1. Cr2NaK3O8 (#164), P = 4.5 GPa: GGA-PBEsol theoretical direct gap Eg,dir 2.945 eV
2. m-ZrO2, +2.4% uniaxial deformation along [100]: GGA-PBEsol lattice parameter a 5.254 Å, b 5.167 Å, c 5.298 Å, crystal density 5.789 g/cm3, average distance from each atom to its closest neighbor 2.090 Å, distance from zirconium to the closest atom in its first coordination shell 2.058 Å; vs measured: ZrO2 (P21/c): a = 5.148, b = 5.203, c = 5.316 Å (on the paper's own axes); unstrained ZrO2 (α, monoclinic, P21/c): density = 5.68 g/cm³ (293 K)
3. LuAgTe2 (I4/mcm): GGA-PBEsol density of states within about 0.2 eV of the Fermi energy 0.398 states/eV per atom
4. MgO, -1.6% uniaxial deformation along [111]: PET-OMat-S (machine-learned potential) volume per atom 10 Å³ per atom; vs measured: unstrained MgO (Fm-3m): volume = 9.34 Å³/atom (diffraction)
5. PbTaSe2 (#187), P = 1 GPa: GGA-PBE volume per atom 25 Å³ per atom; vs measured: PbTaSe2 (P-6m2) at ambient pressure: volume = 23.96 Å³/atom (diffraction)
6. Zn2SiGeP4 (#7), +3.6% (010) biaxial strain: r²SCAN theoretical VBM–CBM gap 1.0 eV
7. ordered CdSe0.5S0.5 (#115), +0.75% (001) biaxial strain: GGA-PBEsol strain energy Es 0.351 meV/atom, average in-plane stress (tensile positive) 0.346 GPa
8. ordered Hf0.5Ti0.5O2 (#113), shear strain of +6.75% between the [100] and [001] directions: SevenNet-l3i5 (machine-learned potential) strain energy Es 16.11 meV/atom, stress in shear 6.551 GPa
9. TaSiAs (P4/nmm), +1% biaxial strain in the (001) plane: DFT-LDA volume per atom 16 Å³ per atom; vs measured: unstrained TaSiAs (P4/nmm): volume = 16.03 Å³/atom (diffraction)
10. SnSi2 (P-3m1): PW91 ΔEf 0.2 eV/atom
11. ZrHf5N6 (#164): PET-OMat-S (machine-learned potential) volume per atom 12 Å³ per atom
12. ZrAl2SrO6 (#123): GGA-PBEsol orientationally averaged effective hole mass (harmonic average) 0.781 m_e, Hill-averaged shear modulus GH 141.8 GPa, E_VRH 345.9 GPa, C11 377.8 GPa, C12 135.2 GPa